Q: What does DFT-PBE give for a WReB(110) slab (#69) (6.1 Å thick film)?
A: The average distance from each atom to its closest neighbor is 2.285 Å, the slab thickness d between the centres of the outermost atoms is 5.073 Å and the closest atom–atom distance is 2.217 Å.

As measured, MgGeN2 (Pna21) has a band gap of 4.28 eV (film, optical transmittance).
Task: estimate the DFT-PBEsol result for a magnesium germanium nitride(112̄0) slab (#160) (6.4 Å thick film).
Answer: computed VBM–CBM gap 1.00 eV

Q: What does DFT-PBEsol give for a zinc silicon phosphide(112̄0) slab (#160) (7.6 Å thick film)?
A: The average distance from each atom to its closest neighbor is 2.226 Å, the slab thickness d between the centres of the outermost atoms is 6.669 Å and the closest atom–atom distance is 2.144 Å.

Task: estimate the SevenNet-l3i5 (machine-learned potential) result for the (100) surface of Sr2ZrTiO6 (I4/m) (8.4 Å film).
Answer: γ_surf 0.97 J/m²

Experiment gives Al0.5In0.5N (alloy, wurtzite, P63mc) an optical gap of 2.56 eV (film, sputtered on sapphire, degenerate n-type 10^20-10^21 cm-3, Burstein-Moss shifted).
Q: What does PBE0@PBE give for an InAlN₂(110) slab (#122) (8.4 Å thick film)?
A: The computed smallest direct gap is 2.691 eV.

Q: What does DFT-r2SCAN give for the (11-20) surface of ZnHgSeTe (R3m) (8.6 Å film)?
A: The E_vac − E_CBM is 4.06 eV.

Task: estimate the DFT (LDA) result for In replacing Si (InSi) (site 5 of 5) in Ge₇Si₅ (#8) (doped with 20% indium).
Answer: computed highest occupied to lowest unoccupied eigenvalue gap 0.000 eV

Q: What does DFT (LDA) give for a Li₂ClF(110) slab (#123) (16.5 Å thick film)?
A: The ionisation energy is 7.61 eV.

Task: estimate the revTPSS result for TaVN₂ (#187) (remark: doubtful: the average over energy may be far from the value at the Fermi level itself, and can even change the other way).
Answer: near-Fermi-level density of states (DOS, window half-width ≈ 0.4 eV) 0.132 states/eV per atom

Task: estimate the DFT-PBE result for a neutral In-on-As antisite (next to 4 Al) in InAl3As4 (Amm2) (32-atom cell, from the pure elements).
Answer: energy of formation 3.00 eV

Task: estimate the BLYP result for a L11 NiCu(112̄0) slab (6.2 Å thick film).
Answer: net spin moment 0.21 μ_B/atom

Q: What does PET-MAD-S 1.6 (machine-learned potential) give for a neutral vacant C site (VC) (site 1 of 2) in 4H-silicon carbide (#186) (32-atom cell, C-rich growth conditions)?
A: The energy of formation is 4.52 eV.

Q: What does DFT-PBE give for a neutral vacant O site (VO) (4-fold site) in sodalite-type tetracalcium trialuminate (46-atom simulation cell)?
A: The average displacement of first-nearest-neighbor atoms away from the defect site is 0.132 Å and the max. displacement of host atoms is 0.132 Å.

Q: What does r2SCAN+D3(BJ) give for AgBiPCl (#160)?
A: The heat of formation is -0.29 eV atom⁻¹.

Q: What does DFT-PBEsol give for Ti₂TaAlC₂ (#186)?
A: The heat of formation is -0.79 eV atom⁻¹.

Q: What does DFT-PBEsol give for a Ga₂NAs(112̄0) slab (#160) (3.6 Å thick film)?
A: The γ_surf is 0.29 J/m².

Q: What does r2SCAN+D3(BJ) give for Ga substituting for Cd in Cd2ZnCl6 (P-3m1) (25% Ga)?
A: The net magnetic moment of the simulation cell (spin only) is 1 μB and the maximum spin magnetic moment on a single atom is 0.439 μB.

Q: What does AM05 give for YSc₂AlN₄ (#47) (remark: doubtful: the gap is so narrow that the bands may be crossed or inverted)?
A: The computed VBM–CBM gap is 0.08 eV.

Task: estimate the PBE+D3 result for C replacing N (CN) (site 1 of 3) in SrSi₆N₈ (#44) (doped with 12.5% carbon).
Answer: net magnetic moment of the simulation cell (spin only) 1 μB and maximum spin magnetic moment on a single atom 0.772 μB

Q: What does DFT-PBEsol give for Si₃C₅ (#215) (remark: doubtful)?
A: The ΔH_mix from the Fd3̄m end members C and Si is 171.9 meV per atom.

Q: What does DFT-PBEsol give for a (100) film of VO2 (about 9 Å thick, with Se for the outermost O)?
A: The vacuum work function is 5.22 eV.

Task: estimate the r2SCAN+rVV10 result for a neutral W vacancy in 2H-WS2 (P63/mmc) (24-atom cell).
Answer: computed highest occupied to lowest unoccupied eigenvalue gap 0.000 eV

Task: estimate the LDA+U result for a GdYGe₂(010) slab (#38) (4.3 Å thick film) (remark: doubtful: it includes the strain energy of another functional's geometry).
Answer: γ_surf 1.91 J/m²

Q: What does DFT-r2SCAN give for PdAu₂Cu₃Sn₆ (#146)?
A: The near-Fermi-level density of states (DOS, window half-width ≈ 0.4 eV) is 0.323 states/eV per atom.